SrNiSi (P4/nmm, #129), +1% biaxial strain in (001), no Poisson relaxation | hybrid DFT (HSE06) | lowest optical phonon at the zone centre (negative if imaginary): 70.69 cm⁻¹
wurtzite ZnS (P63mc), +1.5% shear strain between [0001] and [1-100] | DFT (r2SCAN) | lowest optical phonon at the zone centre (negative if imaginary): 71.90 cm⁻¹ | mean electronic relative permittivity: 5.382 | long-wavelength refractive index (mean over directions): 2.320 [expt.: unstrained ZnS (F-43m): refractive index 2.34 (at 671 nm); unstrained ZnS (sphalerite, F-43m): electronic permittivity 5.2]
CaO, +1% isotropic strain within the (110) plane | DFT (PBEsol) | lowest optical phonon at the zone centre (negative if imaginary): 251.6 cm⁻¹
Te$_2$O$_3$F$_2$ (P-1, #2), +2% isotropic strain within the (001) plane | HSE06+D3(BJ) | lowest optical phonon at the zone centre (negative if imaginary): 76.17 cm⁻¹
Rh3Ru (Pm-3m), on the lattice of Rh3Co | hybrid DFT (HSE06) | lowest optical phonon at the zone centre (negative if imaginary): 187.3 cm⁻¹
HfZr$_2$Ru$_3$ (P4/mmm, #123), uniaxial strain ε = -1.5% along [001] | DFT (r2SCAN) | lowest optical phonon at the zone centre (negative if imaginary): 80.51 cm⁻¹
LiNbIrGa (F-43m) | PET-MAD-S 1.6+D3(BJ) (machine-learned potential) | lowest optical phonon at the zone centre (negative if imaginary): 183.8 cm⁻¹ | mean lattice thermal conductivity at 300 K: 16.02 W/(m K) | mean lattice thermal conductivity at 300 K with a single isotope of each element: 16.29 W/(m K)
PNO (Cc), -1.5% biaxial strain in the (001) plane | DFT (PBEsol) | lowest optical phonon at the zone centre (negative if imaginary): 216.7 cm⁻¹ | mean lattice thermal conductivity at 300 K: 47.30 W/(m K) | mean lattice thermal conductivity at 300 K with a single isotope of each element: 47.35 W/(m K)